First-principles data

manganese niobium oxide (MnNbO4) in Cmmm, No. 65 by PET-OMat-S (machine-learned potential) (remark: not the ground state; without LO-TO splitting) => highest phonon wavenumber at q = 0 (without LO–TO splitting) 735 cm^-1
barium strontium hafnium oxide (BaSrHf2O6) in P4/mmm, No. 123, ε_[001] = -2.4%, uniaxial by PET-OMAD-S (machine-learned potential) => V/N 14 A^3/atom
tantalum arsenide (TaAs) in P-62m, No. 189 by DFT (LDA) => electronic DOS in a window of about ±0.2 eV centered on the Fermi energy 0.394 states/eV per atom
Cd2STe in P-4m2, +1.5% biaxial strain in the (110) plane, other dimensions held by PET-OMat-S (machine-learned potential) (remark: without LO-TO splitting) => highest phonon wavenumber at q = 0 (without LO–TO splitting) 210 cm^-1
MoTe2, sheet, +1% biaxial strain in its plane by PET-OMat-S (machine-learned potential) => softest optical mode frequency at q = 0 (negative if unstable) 114.2 cm^-1
SiGe in Pmma, No. 51 by DFT-PBE => a-axis lattice constant 3.958 Å, b lattice parameter 3.964 Å, c-axis length 5.594 Å, crystallographic density D_x 3.811 g cm⁻³, mean nearest-neighbour distance 2.405 Å
cadmium mercury zinc telluride (CdHgZn3Te5) in Cm, No. 8, +3% [001] uniaxial strain, lateral dimensions fixed by PET-OMat-S (machine-learned potential) => strain energy per atom 4.680 meV atom⁻¹, applied uniaxial stress (σ > 0 for tension) 1.535 GPa
intermetallic PtCuAl in P3m1, No. 156 by DFT-PBEsol => compression modulus 170 GPa
barium silver arsenide (BaAgAs) in P6_3/mmc, No. 194, ε_[0001] = -1.5%, uniaxial by TPSS => V/N 27 A^3/atom [measured: unstrained BaAgAs (P63/mmc): volume = 27.32 Å³/atom (diffraction)]
Fe in Fm-3m by MACE-MPA-0 (machine-learned potential) => polycrystalline P-wave velocity 4.272 km s⁻¹, speed of sound (shear waves, polycrystal) 2.897 km s⁻¹, Debye temperature derived from elastic moduli 432.5 K [measured: Fe (Im-3m): longitudinal speed of sound = 5.94 km/s (polycrystal), transverse speed of sound = 3.23 km/s (293 K, isotropic solid); Fe (α, Im-3m): Debye temperature = 464 K (calorimetric, low-temperature limit)]
zirconium aluminum carbide (Zr3Al3C5) in P6_3/mmc, No. 194, biaxially strained by -3.6% in the (11-20) plane by MS2 => calculated band gap E_g 0.0 eV [measured: unstrained Zr3Al3C5 (P63/mmc): band gap = 0 eV (metallic, no gap)]
FeCo4 in C2/m, +2% uniaxial strain along [100] by MEAM (force field) => V/N 11 A^3/atom
silver lanthanum niobium oxide (AgLaNb2O7) in I-4m2, No. 119, under 5 GPa by DFT-PBEsol => ΔV/V_0 -4.291 %
ZrHf3O8 in C222 by DFT-HSE06 => calculated band gap E_g 5.9 eV
BiInSe2Te, sheet by DFT (LDA) (remark: doubtful) => E_vac − E_CBM 5.3 eV
YLuSi2O7 in C2, No. 5, +1.6% [001] uniaxial strain, lateral dimensions fixed by TPSS => effective mass of electrons 0.47 m0
HfRh3 in Pm-3m by MACE-MPA-0 (machine-learned potential) => V/N 15 A^3/atom [measured: volume = 14.96 Å³/atom (diffraction)]
tetragonal BaTiO3 in P4mm, +2% biaxial strain in the (001) plane by DFT-PBEsol => a-axis lattice constant 4.038 Å, c-axis length 3.952 Å, crystallographic density D_x 6.008 g cm⁻³, mean nearest-neighbour distance 2.115 Å, minimum distance from Ti to its nearest neighbors 1.868 Å, out-of-plane strain normal to (001) -2.097 % [measured: unstrained BaTiO3 (perovskite, P4mm): density = 6 g/cm³ (approximate); unstrained BaTiO3 (tetragonal perovskite type, P4mm): a = 3.989, c = 4.029 Å]
SnSi2 in I4/mmm by r²SCAN+D3(BJ) => electronic DOS in a window of about ±0.2 eV centered on the Fermi energy 0.438 states/eV per atom, average v_F 13.01 10⁵ m/s, energy relative to the I41/amd phase 175.2 meV atom⁻¹
silver copper iodide (Ag3CuI4) in P-43m, No. 215, biaxially strained by +1.6% in the (110) plane by DFT-PBE => V/N 35 A^3/atom
CsW3Cl9 in P-3, -1.6% biaxial strain in the (0001) plane by DFT-r2SCAN => a-axis lattice constant 9.498 Å, c-axis length 8.976 Å, crystallographic density D_x 4.752 g cm⁻³, mean nearest-neighbour distance 2.516 Å, minimum distance from Cs to its nearest neighbors 3.511 Å, maximum first-shell bond length around cesium 3.523 Å
In2Ga2PSb3 in R3m, No. 160 by DFT-r2SCAN => electronic DOS in a window of about ±0.2 eV centered on the Fermi energy 0.070 states/eV per atom
barium strontium titanium selenide (BaSrTi2Se6) in P4/mmm, No. 123 by DFT-PBE => a-axis lattice constant 5.056 Å, c-axis length 10.09 Å, crystallographic density D_x 5.114 g cm⁻³, mean nearest-neighbour distance 2.729 Å, minimum distance from Ti to its nearest neighbors 2.508 Å, maximum first-shell bond length around titanium 2.538 Å
lead tin arsenide (PbSnAs2) in R3m, No. 160, biaxially strained by -1.6% in the (0001) plane by DFT-r2SCAN => calculated band gap E_g 0.4 eV